Computed values

At the PBEsol level, AgPbTeF in P4/nmm (pressure: 6 GPa) shows a lowest optical phonon at the zone centre (negative if imaginary) of 48.29 cm⁻¹, a mean electronic relative permittivity of 12.54 and a long-wavelength refractive index (mean over directions) of 3.541.

According to GFN1-xTB (tight binding), SnGe3Si6 in Imm2 (under biaxial strain of +1.5% in the (100) plane) has an energy relative to the unstrained cell of 4.778 meV/atom and a mean in-plane stress, positive in tension of 2.136 GPa.

According to PBEsol, BiGaS3 in P2_1/m has a transverse speed of sound in a polycrystal of 1.322 km/s and an elastic Debye temperature of 150.0 K.

At the MS1 level, CsC2O2 in C2/m (-2.4% uniaxial strain along [010]) shows an energy relative to the unstrained cell of 1.110 meV/atom and a uniaxial stress, positive in tension of -0.603 GPa.

According to mBEEF, GdSnN in P4/nmm (at 2 GPa) has a net moment of 2.20 μB per atom.

According to HSEsol, BaZnCu2 in C2/m (remark: doubtful) has a density of states within about 0.4 eV of the Fermi level of 0.439 states/eV per atom.

At the LDA level, HfTiSb in P4/nmm shows an energy of formation of -0.59 eV per atom.

According to vdW-DF2, Ca2HgCuP2 in P-6m2 (remark: doubtful: it relaxed to a cell whose proportions differ from the given one's by over 8%; without LO-TO splitting) has a top optical phonon of 219 cm⁻¹.

According to r2SCAN, NiPtSb2 in P-3m1 has a density of states within about 0.4 eV of the Fermi level of 0.500 states/eV per atom.

At the PBEsol level, NbMo in Fd-3m shows a volume of 16.3 Å³ per atom.

According to HSE06, Cd2HgZnSe3S in Pmm2 (under biaxial strain of -2.4% in the (001) plane) has a volume of 26.1 Å³ per atom.

At the r2SCAN level, Ca2PdAu in Amm2 shows a volume of 24.3 Å³ per atom.

At the BEEF-vdW level, PbSnSe2 in P4/mmm ((001) in-plane biaxial strain of +1.6%, no out-of-plane cell relaxation) shows an energy relative to the unstrained cell of 5.284 meV/atom and a mean in-plane stress, positive in tension of 1.719 GPa.

At the r2SCAN level, Ag4S3O3 in P1 (+1% biaxial strain in the (100) plane) shows a volume of 16.8 Å³ per atom.

At the PBEsol level, Ca3Li2Zn2P4 in P-3m1 shows an elastic constant C13 of 31.00 GPa, an elastic constant C33 of 98.89 GPa, an elastic constant C44 of 40.96 GPa, a Poisson's ratio (Hill average) of 0.204, a longitudinal speed of sound in a polycrystal of 6.232 km/s and a transverse speed of sound in a polycrystal of 3.799 km/s.

According to MS-PBEl, Au3Si in I4/mcm (fixed Ir3Si cell) has a density of states within about 0.2 eV of the Fermi level of 0.344 states/eV per atom.

According to optB86b-vdW, BaAu2P2 in P2_1/m has a density of states within about 0.2 eV of the Fermi level of 0.444 states/eV per atom.

At the MACE-MPA-0 (machine-learned potential) level, ZrTiC2 in P4/mmm shows a volume of 11.9 Å³ per atom.

When AlN (F-43m) is measured, the smallest direct gap is 5.93 eV (film, spectroscopic ellipsometry). At the GW (G₀W₀@HSE06) level, AlN (aluminum nitride) in F-43m (+3% uniaxial strain parallel to [001]) shows a calculated smallest direct gap of 6.311 eV.

At the optPBE-vdW level, HfTa2W3C6 in P4/mmm shows an energy of formation of -0.31 eV per atom.

According to PET-OMat-S (machine-learned potential), NbW2Pd3 in P4/mmm has a volume of 15.7 Å³ per atom.

In experiments on unstrained AgCNS (Pnnm), the volume is 20.16 Å³/atom (diffraction). At the r2SCAN level, orthorhombic AgCNS in Pnnm (under biaxial strain of -1% in the (001) plane) shows a volume of 20.2 Å³ per atom.

According to LAK, GaBNP in P3m1 ((0001) in-plane biaxial strain of -3.6%, no out-of-plane cell relaxation) has a calculated smallest direct gap of 1.114 eV.

At the MACE-MPA-0 (machine-learned potential) level, Sn4PbGeSi2 in Cm shows an energy of formation of 0.14 eV per atom.

At the r2SCAN level, HfNb3 in P4/mmm shows a calculated band gap of 0.00 eV.

At the r2SCAN level, La2Y2O4TeSe in Amm2 (under biaxial strain of -1% in the (001) plane) shows a lattice constant a of 5.565 Å, a lattice constant b of 5.566 Å, a lattice constant c of 12.76 Å, a density of 6.102 g/cm³, a mean distance to the nearest neighbour of 2.495 Å and a shortest distance from Y to its first shell of neighbours of 2.236 Å.

At the HSE06 level, SrGeF6 in Fm-3m shows a volume of 18.7 Å³ per atom.

According to PBEsol, Rb2PdSSe in Imm2 has an elastic Debye temperature of 199.7 K.

According to rVV10, W3MoS3Se5 in P3m1 (under biaxial strain of -2% in the (0001) plane) has a calculated band gap of 0.59 eV.

At the r2SCAN+SOC level, Zn2SeTe in P3m1 shows an energy of formation of -0.67 eV per atom.

According to rMS-RPBEl, Rb2Ag2TiSe4 in C222 has a hole mass (harmonic mean over directions) of 0.698 m_e.

At the LDA level, RuPtGaAl in F-43m shows an energy of formation of -0.67 eV per atom.